DFT results

[GGA-PBE] Ge4SeS3, 2D sheet: mean NN distance = 2.440 Å, vertical height h between the lowest and highest atoms = 2.522 Å, lattice constant a = 7.539 Å, lattice parameter b = 8.691 Å, avg. distance from Se to its 3 NNs = 2.599 Å, avg. distance from S to its 3 NNs = 2.468 Å
[GGA-PBEsol] (001)-oriented LuNi4P2 surface (No. 136), 7.1 Å film: N(E) within ~0.2 eV of EF = 0.863 states/eV per atom
[GGA-PBEsol] CoNi2Si6 (No. 71): lattice constant a = 3.775 Å, lattice parameter b = 5.347 Å, c-axis lattice parameter = 11.34 Å
[SevenNet-l3i5+D3(BJ) (machine-learned potential)] (100)-oriented CsNa2BO3 surface (No. 59), 11.7 Å film: γ_surf = 0.83 J m⁻²
[r2SCAN+D4] Na3LiH4 (Pm-3m): bulk elastic modulus = 26 GPa
[r²SCAN] Cs2PdPt2Se4 (No. 69): volume = 29.9 Å^3/atom
[GGA-PBEsol] TaNb2CN2 (No. 44), hafnium on the niobium site (site 2 of 2), under +1.5% of biaxial strain in the (001) plane (on the ordered crystal's own axes), 25% Hf: lattice constant a = 3.148 Å, lattice parameter b = 4.445 Å, c-axis lattice parameter = 9.367 Å, doped-site bond distance d_avg, averaged over the 6 nearest neighbours = 2.229 Å, change in average atomic volume = 0.301 %
[GGA-PBE] (110)-oriented FeNi3B2 surface (No. 42), 5.4 Å film: work function = 4.60 eV
[r²SCAN] (100)-oriented KO3Cl surface (No. 62), 13.8 Å film: calculated smallest valence-to-conduction band gap at the same k-point = 5.839 eV [lab value: bulk KO3Cl (P21/m): band gap 8.0 eV (reflection and photoemission yield spectra)]
[LDA] aurous oxide (No. 224), neutral oxygen vacancy, 24-atom cell: calculated widest DOS gap near the Fermi level EF = 0.642 eV, calculated HOMO-LUMO energy gap ΔEHL = 0.642 eV
[EAM (force field)] AuCu (P-6m2), (11-20) surface, 5.7 Å film: γ_surf = 1.64 J m⁻²
[MACE-MPA-0 (machine-learned potential)] Ga3Nb3N8 (Pm), Ge substituting for Ga (site 2 of 3), 1 in 6: substitution energy E_sub = 0.96 eV
[HSE06] thorium oxide sulfide (No. 129), neutral oxygen vacancy, 24-atom cell: calculated widest DOS gap near the Fermi level EF = 1.410 eV, calculated HOMO-LUMO energy gap ΔEHL = 0.966 eV [lab value: undoped ThOS (P4/nmm): band gap 2.22 eV (single crystal, single-crystal optical absorption)]
[PET-OMAD-S (machine-learned potential)] HfSnGe2Si2N8 (No. 1): volume = 11.7 Å^3/atom
[GGA-PBEsol] (010)-oriented CdSbS2Br surface (No. 12), 7.8 Å film: CBM depth below vacuum = 4.29 eV
[PET-MAD-S 1.6 (machine-learned potential)] In2AlGaSn8P4 (No. 187): bulk elastic modulus = 50 GPa
[GGA-PBEsol] Sc3In2N5 (No. 71): volume = 11.7 Å^3/atom
[GGA-PBEsol] MgZnGe2O6 (R3): me* = 0.28 mₑ
[LDA] MoSeTe (P63mc), sheet, 4 layers (remark: doubtful): work function = 5.64 eV
[MACE-MPA-0 (machine-learned potential)] Au2AgSn3 (P-6m2): bulk elastic modulus = 63 GPa
[GGA-PBEsol] BaAl4 (I4/mmm), (100) surface, 4.5 Å film: γ_surf = 0.94 J m⁻²
[GGA-PBEsol] TaNbAsP (Imm2), (100) surface, 8.4 Å film: mean NN distance = 2.482 Å, z_max − z_min of the slab's atomic positions = 6.995 Å, shortest interatomic distance d_min = 2.352 Å
[MACE-MPA-0 (machine-learned potential)] LiC6 (No. 65), nitrogen on the carbon site, 1 in 24: substitution energy E_sub = 0.69 eV
[GGA-PBE] CaPd2Si2 (No. 139), germanium on the silicon site, 1 in 10: N(E) within ~0.4 eV of EF = 0.510 states/eV per atom